defect chalcopyrite CdAl2Te4 | r2SCAN+rVV10 | directionally averaged hole effective mass (harmonic mean) 0.308 m₀
B8 ferrous oxide, ε = +4.5% along [11-20], all other strain components zero | GGA-PBEsol | electronic DOS in a window of about ±0.2 eV centered on the Fermi energy 0.847 states/eV per atom | average electron speed at the Fermi level 1.851 10⁵ m/s | largest on-site spin moment 3.387 μB; vs lab value: FeO (Fm-3m): ordered moment 4.03 μB (for Fe, for the composition Fe₀.₉₉O, at 8 K, by neutron diffraction, on a powder)